Calculated properties

With PET-OMat-S (machine-learned potential), we obtain for NbCsCl$_{6}$ in F$\bar{4}$3m, #216 a volume of 37.7 Å³ per atom. Calculations on Ni$_{2}$Ag$_{7}$ in I4/mmm, #139 (started as Immm) with SOGGA11 yield a volume of 17.0 Å³ per atom. With DFT-PBEsol, we obtain for open-framework Si (Si24) in Cmcm, #63 a volume of 21.7 Å³ per atom. Measurements on Si (Fd-3m) find a volume of 20.02 Å³/atom (298 K, diffraction). Calculations on ordered Hf$_{0.5}$Ti$_{0.5}$SnS$_{4}$ in C2/m, #12 with DFT-PBEsol yield a volume of 22.0 Å³ per atom. Calculations on In$_{2}$AuNi$_{2}$Cu in Cmmm, #65 with PET-OMAD-S (machine-learned potential) yield a volume of 16.7 Å³ per atom. With DFT-PBEsol, we obtain for CuTmGe in P6$_{3}$mc, #186 (+1.2% uniaxial strain along [11-20]) a volume of 18.3 Å³ per atom. Calculations on Ba2SrSn2O7 in I4/mmm (at 10 GPa) with PET-OMAD-S (machine-learned potential) yield a volume of 14.0 Å³ per atom. Calculations on SnAl$_{2}$ZnO$_{6}$ in R3, #146 (R3 order with 100% unlike pairs) with SevenNet-l3i5 (machine-learned potential) yield a volume of 10.1 Å³ per atom. Calculations on MoZr$_{2}$HfN$_{4}$ in C2, #5 with MACE-MPA-0 (machine-learned potential) yield a volume of 11.7 Å³ per atom. Calculations on Sn$_{2}$CoAu$_{4}$S$_{7}$ in C2, #5 with DFT-HSE06 (remark: not the ground state) yield a volume of 26.3 Å³ per atom. With DFT-r2SCAN, we obtain for gamma-CsPbI3 in Pnma a volume of 46.6 Å³ per atom. In experiments on it, the volume is 47.46 Å³/atom (295 K, diffraction). With DFT (LDA), we obtain for CdCu$_{4}$Zr in F$\bar{4}$3m, #216 a volume of 13.5 Å³ per atom. Calculations on RhNb in Pmma, #51 with PET-OMat-S (machine-learned potential) yield a volume of 16.1 Å³ per atom. In the lab, it shows a volume of 15.25 Å³/atom (diffraction). With PET-OMat-S+D3(BJ) (machine-learned potential), we obtain for C22H10Cl4N2 in P-1 a volume of 12.3 Å³ per atom. Measurements on it find a volume of 12.57 Å³/atom (174 K, diffraction). With DFT-PBEsol, we obtain for Al$_{2}$CuAg$_{2}$ in C2/m, #12 a volume of 14.9 Å³ per atom. Calculations on MoLi$_{3}$O$_{3}$H$_{3}$ in R3, #146 with PET-OMAD-S (machine-learned potential) yield a volume of 9.8 Å³ per atom. With DFT-PBEsol, we obtain for ordered Ga$_{0.5}$Al$_{1.5}$NP in P3m1, #156 a volume of 15.3 Å³ per atom. With DFT-r2SCAN, we obtain for In$_{5}$RhHf in P4/mmm, #123 a volume of 21.6 Å³ per atom. With EAM (force field), we obtain for AgPd$_{4}$ in R$\bar{3}$m, #166 (-2% uniaxial strain along [11-20]) a volume of 15.1 Å³ per atom. Calculations on Sn$_{2}$AuPt$_{9}$ in P4/mmm, #123 with HSEsol yield a volume of 15.6 Å³ per atom. Calculations on MoTa$_{2}$Ti in F$\bar{4}$3m, #216 with DFT-PBEsol yield a volume of 16.5 Å³ per atom. Calculations on W$_{2}$B in I4/mcm, #140 (at 3 GPa) with PET-OMat-S (machine-learned potential) yield a volume of 12.3 Å³ per atom. In experiments on W2B (I4/mcm) at ambient pressure, the volume is 12.26 Å³/atom (diffraction). With MACE-MPA-0 (machine-learned potential), we obtain for WRuO$_{5}$ in C2/c, #15 a volume of 12.5 Å³ per atom. With DFT-PBEsol, we obtain for PbHgF$_{6}$ in P$\bar{3}$, #147 a volume of 19.7 Å³ per atom. Calculations on C$_{6}$H$_{6}$N$_{2}$O$_{2}$ in Pna2$_{1}$, #33 (at 2 GPa) with HSE06+D3 yield a volume of 8.3 Å³ per atom. In the lab, C6H6N2O2 (Pna21) at ambient pressure shows a volume of 9.22 Å³/atom (100 K, diffraction). With DFT-PBEsol, we obtain for ordered In$_{0.5}$Al$_{1.5}$O$_{3}$ in C2/m, #12 a volume of 10.8 Å³ per atom. With rev-vdW-DF2, we obtain for B$_{3}$N$_{2}$As in Fmm2, #42 a volume of 11.9 Å³ per atom. Calculations on CuAu2Sn4 in C2/m with DFT-PBEsol yield a volume of 22.0 Å³ per atom. Calculations on MoGe2 in P6222 (+0.75% biaxial strain in the (0001) plane) with r²SCAN0 yield a volume of 14.8 Å³ per atom. Experiment gives unstrained MoGe2 (Pnma) a volume of 15.65 Å³/atom (diffraction). With MACE-MPA-0+D3(BJ) (machine-learned potential), we obtain for La$_{2}$OS$_{2}$ in P4/nmm, #129 a volume of 23.4 Å³ per atom. Calculations on WCo7 in Fm-3m with EAM (force field) yield a volume of 11.9 Å³ per atom. Calculations on Zn$_{5}$CdTe$_{6}$ in P3m1, #156 with DFT-r2SCAN yield a volume of 29.6 Å³ per atom.